Task: estimate the LDA result for cubic YTiO₃ [Pm3̄m, #221].
Answer: volume 11 Å³ per atom
In the lab, YTiO3 (Pnma) shows a volume of 11.55 Å³/atom (293 K, diffraction).

Task: estimate the PBEsol result for orthorhombic YHfC₄ [Pmmm, #47] ((001) biaxial strain, ε = -0.5%).
Answer: longest distance from Y to its first shell of neighbours 2.914 Å and strain normal to the (001) plane 0.145 %

Task: estimate the rigid-ion Morse (force field) result for cuprite (cuprous oxide) (+1.5% axial strain in the [001] direction) (remark: without LO-TO splitting).
Answer: highest zone-center phonon 716 cm⁻¹
When unstrained Cu2O (cuprite, Pn-3m) is measured, the highest zone-centre phonon is 605 cm⁻¹ (single crystal, infrared reflectance with Kramers-Kronig transformation).

Q: What does PBE give for monoclinic LaBi₅Al₂O₁₂ [Cm, #8]?
A: The electron effective mass is 0.60 electron masses.

Task: estimate the r²SCAN+rVV10 result for Ge2In2STe4 [Cm] (at 2 GPa).
Answer: calculated band gap 0.0 eV

Q: What does PBE give for monoclinic CrMnV₂O₈ [C2/m, #12] ((001) biaxial strain, ε = -1%)?
A: The largest spin moment on one atom is 3.626 μB, the energy relative to the unstrained cell is 1.601 meV/atom and the mean in-plane stress, positive in tension is -2.193 GPa.

Task: estimate the PBE result for trigonal AlYO₃ [P3m1, #156].
Answer: volume 13 Å³ per atom
In the lab, AlYO3 (P63/mmc) shows a volume of 12.34 Å³/atom (diffraction).

Q: What does PET-OMat-S (machine-learned potential) give for orthorhombic Ti₃CoPd₂Ge₃ [Amm2, #38]?
A: The formation energy is -0.6 eV per atom.

Q: What does MACE-MPA-0 (machine-learned potential) give for BN [P63/mmc] (started as NiAs type) (remark: doubtful: it includes the strain energy of another functional's geometry)?
A: The formation energy is 0.4 eV per atom.
Experiment gives BN (hexagonal, P63/mmc) a formation enthalpy of -60.2 kcal/mol (298 K, fluorine combustion calorimetry).

Q: What does r2SCAN give for tetragonal La₂Ag₄LiMg [P4/mmm, #123]?
A: The volume is 24 Å³ per atom.

Task: estimate the GW (G0W0@PBE) result for AlIn2GaN4 [Cm] (+2.25% shear strain between [010] and [100]).
Answer: calculated smallest direct gap 1.327 eV

Task: estimate the MACE-MPA-0 (machine-learned potential) result for Lu2ZnS4 [Fd-3m].
Answer: shear modulus (Hill average) 29.92 GPa, Young's modulus (Hill average) 78.44 GPa, elastic constant C11 100.2 GPa, elastic constant C12 53.44 GPa, elastic constant C44 35.28 GPa and Poisson's ratio (Hill average) 0.311

Q: What does PBE give for Hf2Ti3SiCN3 [Imm2] (at 3 GPa)?
A: The volume is 13 Å³ per atom.

Q: What does PBE+D3(BJ) give for PbSnSb2 [R3m] (at 3 GPa)?
A: The volume is 35 Å³ per atom.

Task: estimate the PBE result for Ba3SnTi2O9 [P4/mmm] (+0.5% biaxial strain in the (100) plane).
Answer: energy relative to the unstrained cell 0.657 meV/atom and mean in-plane stress, positive in tension 1.454 GPa

Q: What does PBEsol give for rhombohedral WRu [R3̄m, #166]?
A: The density of states within about 0.4 eV of the Fermi level is 0.919 states/eV per atom.

Q: What does PBEsol give for tetragonal NbAl₂ [I4/mmm, #139] (6 GPa)?
A: The volume is 15 Å³ per atom.

Q: What does GLLB-SC give for monoclinic Ga₄Al₂SbPAs₄ [C2, #5] ((001) biaxial strain, ε = -2%)?
A: The calculated smallest direct gap is 1.185 eV.

Q: What does PBEsol give for rock-salt aluminum nitride (+2% uniaxial deformation along [111], cell otherwise fixed)?
A: The mean distance to the nearest neighbour is 2.041 Å, the shortest distance from N to its first shell of neighbours is 2.041 Å and the longest distance from N to its first shell of neighbours is 2.041 Å.

Task: estimate the PBEsol result for trigonal SnZn₃O₄ [P3m1, #156].
Answer: lowest optical phonon at the zone centre (negative if imaginary) 11.93 cm⁻¹

Task: estimate the PBEsol result for rhombohedral perovskite potassium niobate.
Answer: volume 13 Å³ per atom
When KNbO3 (P4mm) is measured, the volume is 12.98 Å³/atom (diffraction).

Task: estimate the MACE-MPA-0 (machine-learned potential) result for rhombohedral Ni₂PI [R3̄m, #166] (remark: doubtful: it relaxed to a cell whose proportions differ from the given one's by over 8%).
Answer: volume 18 Å³ per atom

Task: estimate the PET-OMat-S (machine-learned potential) result for tetragonal CdHgNi₄O₈ [I4̄m2, #119].
Answer: volume 12 Å³ per atom

Q: What does LAK give for TiVN2 [Pmm2] (+1% biaxial strain in the (010) plane)?
A: The calculated band gap is 0.0 eV.

Q: What does r2SCAN give for tetragonal SrPd₂AsSb [I4mm, #107]?
A: The lattice constant a is 4.523 Å, the lattice constant c is 10.68 Å, the density is 7.558 g/cm³ and the mean distance to the nearest neighbour is 2.748 Å.

Q: What does PBEsol give for tetragonal Na₃V₆N₁₁ [P4bm, #100] (5 GPa)?
A: The calculated smallest direct gap is 1.153 eV.

Q: What does r2SCAN give for hexagonal ordered W₀.₃₇₅Mo₀.₆₂₅N [P6̄m2, #187] (8 GPa)?
A: The lattice constant a is 2.826 Å, the lattice constant c is 22.86 Å, the density is 12.01 g/cm³, the mean distance to the nearest neighbour is 2.146 Å, the shortest distance from W to its first shell of neighbours is 2.129 Å and the longest distance from W to its first shell of neighbours is 2.240 Å.

Task: estimate the PBEsol result for monoclinic Ge₄P₂BrI [Cm, #8] (lattice parameters set to Ge₄As₂BrI values) (remark: doubtful: the gap is so narrow that the bands may be crossed or inverted).
Answer: calculated smallest direct gap 0.329 eV

Q: What does revTPSS give for orthorhombic MnFe₂Ni₉ [Cmmm, #65]?
A: The density of states within about 0.4 eV of the Fermi level is 0.691 states/eV per atom, the spin polarisation near the Fermi level is -42.23 % and the largest spin moment on one atom is 3.370 μB.

Q: What does PBEsol give for Sn5Si3 [P-43m]?
A: The lowest optical phonon at the zone centre (negative if imaginary) is 48.49 cm⁻¹.

Q: What does revTPSS give for tetragonal TlAl₂CAs [P4mm, #99]?
A: The calculated band gap is 0.0 eV.

Task: estimate the PBEsol result for orthorhombic Co₂NiCu₂ [Imm2, #44].
Answer: density of states within about 0.2 eV of the Fermi level 1.075 states/eV per atom, spin polarisation near the Fermi level -69.08 % and largest spin moment on one atom 1.622 μB